DFT results

| compound | space group | case | theory | result | measured |
|---|---|---|---|---|---|
| GeSi9 | Cm | gallium dopant on a silicon site (GaSi) (site 6 of 9), sublattice concentration 1/27 | PET-OMAD-S (machine-learned potential) | substitution energy 0.29 eV | - |
| La2O7Ti2 | Cmc2_1 | yttrium dopant on a lanthanum site (YLa) (7-fold site), sublattice concentration 1/8 | MACE-MPA-0 (machine-learned potential) | substitution energy 0.00 eV | - |
| CuHf2LiSe5 | Cmcm | 2D slab, 2 ML | HSE06 hybrid DFT | calculated VBM–CBM gap 1.09 eV | - |
| GeN8Si4Zr | I-4 | - | GFN1-xTB (tight binding) | CBM effective mass 4.13 m_e | - |
| KRb3Pd6Te8 | C2 | - | GGA-PBE | formation energy per atom -0.64 eV atom⁻¹ | - |
| O2Ti | - | (100)-oriented slab, ≈9-Å-thick layer | GGA-PBE | electron affinity 5.28 eV | - |
| Cd2Cs3F9Pb | P-3m1 | - | PW91 | formation energy per atom -2.66 eV atom⁻¹ | - |
| MgO2Zn | P3m1 | - | PBEsol0 | calculated width of the largest electronic gap close to EF 3.886 eV; calculated gap between the highest occupied and lowest unoccupied levels 3.886 eV | MgO2Zn (alloy, P63mc): band gap 4.5 eV (film) |